First-principles data

rhombohedral Na2LiAu3C6 [R32] by BEEF-vdW → average volume per atom 20.4 Å³/atom
trigonal In2Al4P5Sb [P3m1] by PET-MAD-S 1.6 (machine-learned potential) (remark: without LO-TO splitting) → top zone-centre optical mode 460 cm⁻¹
tetragonal Cr8N [P42/mnm] by PBEsol+DMFT → largest long-lived d-shell local moment in the paramagnetic state 0.377 Bohr magnetons, largest instantaneous d-shell magnetic moment 2.027 Bohr magnetons, quasi-particle mass in units of the bare band mass 1.376
TaMo2S3Se3 [Cm], +1% biaxial strain in the (001) plane by r2SCAN+D3(BJ) → cell length a 12.75 Å, b-axis lattice constant 3.334 Å, unit-cell parameter c 9.798 Å, ρ 6.547 g/cm3, average nearest-neighbor distance 2.462 Å, distance from tantalum to the closest atom in its first coordination shell 2.435 Å
rhombohedral Ag3AuSe2 [R32] by SCAN (remark: doubtful: it includes the strain energy of another functional's geometry) → ΔE_f -0.08 eV atom⁻¹ [expt.: Ag3AuSe2 (I4132): formation enthalpy = -77 kJ/mol (at 298 K, by galvanic cell measurements)]
ilmenite-type zinc metatitanate [R-3], +3% biaxial strain in the (0001) plane, other dimensions held by mBJ → m_e* 3.09 mₑ
monoclinic TiSnPt2S8 [P2/m] by r2SCAN+rVV10 → average volume per atom 20.1 Å³/atom
Cd2Sn2PSb3 [C2], +2.4% biaxial strain in the (001) plane by DFT (PBEsol) → strain energy per atom 7.480 meV/atom, average in-plane normal stress (+ tensile, − compressive) 1.611 GPa
orthorhombic TaNb5N6 [Amm2] by PET-OMat-S (machine-learned potential) → ΔE_f -1.16 eV atom⁻¹
hexagonal YNaO2 [P63/mmc], on the lattice of YAgO2 by DFT (PBEsol) → lowest zone-centre optic mode frequency (negative when imaginary) -131.0 cm⁻¹, average high-frequency dielectric constant 3.693, static refractive index n(0) averaged over directions 1.922, optical anisotropy Δn (n_e − n_o) -0.226
orthorhombic MnPt2Al [Cmmm] by DFT-LDA (remark: not the ground state) → ΔE_f -0.58 eV atom⁻¹
alpha-niobium(IV) oxide [I41/a], +1% biaxial strain in the (001) plane by DFT (r2SCAN) → strain energy per atom 2.674 meV/atom, average in-plane normal stress (+ tensile, − compressive) 3.602 GPa
tetragonal NbCo2Cu [I4/mmm], on the lattice of MoCo2Cu by DFT (r2SCAN) → net magnetic moment μ 0.00 μB/atom
cubic Mn4Co8ZnIn3 [Pm-3m], -1% biaxial strain in the (110) plane by DFT (r2SCAN) (remark: doubtful) → average volume per atom 12.9 Å³/atom
trigonal PdAuAl2 [P-3m1], on the lattice of PdAuIn2 by TM → N(E) within ~0.2 eV of E_F 0.466 states/eV per atom, mean Fermi velocity ⟨v_F⟩ 8.210 10⁵ m/s
CF-type calcium monoaluminate, -3% biaxial strain in the (001) plane by r2SCANh → calculated lowest direct bandgap 6.178 eV